DFT results

formula & space group & system & method & remark & result & expt. \\
\hline
tungstenite (tungsten disulfide) & #194 & neutral W-on-S antisite, 24-atom simulation cell, W-rich chemical potentials & vdW-DF-cx & doubtful: it includes the strain energy of another functional's geometry & defect formation energy 5.03 eV & - \\
Ta$_4$CP$_3$ & #221 & - & LDA & - & ΔE$_f$ -0.31 eV atom⁻¹ & - \\
ferrous chloride & #136 & (100) face, 11.9-Å-thick slab & PBE & not the ground state & workfunction 5.60 eV & - \\
Mn$_2$AuAl & #47 & (110) face, 6.7-Å-thick slab & PBEsol & - & workfunction 4.66 eV & - \\
InAlO$_3$ & #194 & (10$\bar{1}$0) face, 5.6-Å-thick slab & HSE06 & - & electron affinity 4.01 eV & - \\
GaInPSb & R3m & - & MACE-MPA-0 (machine-learned potential) & - & volume per atom 28.0 Å^3/atom & - \\
TaNbSi & P3m1 & (11-20) surface, 8.4 Å film & PBE & - & mean nearest-neighbour distance 2.508 Å; film thickness measured between the outermost atomic centers 7.416 Å; minimum interatomic distance 2.443 Å & - \\
wurtzite CdSe & P63mc & - & HSE06 & - & calculated direct gap E$_g$,dir 1.567 eV & band gap = 1.75 eV (hexagonal) \\
Al$_4$P$_2$S$_3$ & #187 & - & vdW-DF-cx & doubtful: it includes the strain energy of another functional's geometry & ΔE$_f$ -0.60 eV atom⁻¹ & - \\
magnesium & #166 & - & LDA (VWN) & - & D(E) averaged from about 0.2 eV below to about 0.2 eV above E$_F$ 0.404 states/eV per atom & - \\
K$_2$PtC$_2$ & #164 & - & r2SCAN & - & cell length a 5.137 Å; cell length c 5.198 Å & a = 5.094, c = 5.227 Å (4 K, neutron powder diffraction) \\
KCl & - & (110) film, about 9 Å thick, with Rb for the outermost K & HSE06@PBE & - & electron affinity 1.04 eV & - \\
PdPtSiGe & #26 & - & PBE & - & D(E) averaged from about 0.4 eV below to about 0.4 eV above E$_F$ 0.272 states/eV per atom & - \\
Ga$_5$Al$_3$Se$_6$S$_2$ & #156 & neutral Al vacancy (site 2 of 3), calculated in a cell of 48 atoms & PBE+D3(BJ) & - & average outward displacement of the defect's nearest neighbors -0.673 Å; max. displacement of host atoms 1.257 Å & - \\
In$_2$Al$_3$As$_2$P$_3$ & #8 & - & PBEsol & - & volume per atom 23.2 Å^3/atom & - \\
HfZrNbN$_3$ & #5 & - & PBE & - & cell length a 5.514 Å; b lattice parameter 9.643 Å; cell length c 3.191 Å & - \\
anatase TiO2 & I41/amd & (100) surface, 3.8 Å film & optB88-vdW & - & surface formation energy 0.74 J m-2 & TiO2 (anatase, I41/amd): mean surface energy = 0.7 J/m² \\
RbO & #71 & (100) face, 6.2-Å-thick slab & WC & doubtful: it includes the strain energy of another functional's geometry & surface formation energy 0.43 J m-2 & - \\
Hf$_2$Zr$_4$Ni$_3$Pt$_3$Ge$_6$ & #115 & - & r2SCAN & - & ΔE$_f$ -0.95 eV atom⁻¹ & - \\
Al$_8$As$_7$Sb & #6 & neutral H at an interstitial site, calculated in a cell of 32 atoms & HSE06+D3(BJ) & - & calculated largest gap near E$_F$ 1.738 eV; calculated HOMO-LUMO energy gap ΔE$_{HL}$ 0.000 eV & - \\
CoNi$_2$Si$_6$ & #164 & - & SevenNet-l3i5 (machine-learned potential) & - & ΔE$_f$ -0.42 eV atom⁻¹ & - \\
CoCuAl$_2$ & #123 & neutral Cu-on-Al antisite, 32-atom supercell, elemental reference states & PW91 & doubtful: it includes the strain energy of another functional's geometry & defect formation energy 0.90 eV & - \\
SiSeS & #24 & - & PBEsol & - & mixing enthalpy with respect to I$\bar{4}$2d SiS$_2$ and I$\bar{4}$2d SiSe$_2$ 5.918 meV atom⁻¹ & - \\
HfZrSe$_2$Te$_2$ & #10 & two-dimensional crystal, 1 layer thick & r2SCAN+D3(BJ) & - & workfunction 5.00 eV & - \\